How well do first-principles methods describe C10H9NO3 (P-1)?

Volume. Calculations give 8.84 Å³/atom with r2SCAN+rVV10. In the lab it is 9.69 Å³/atom (293 K, diffraction).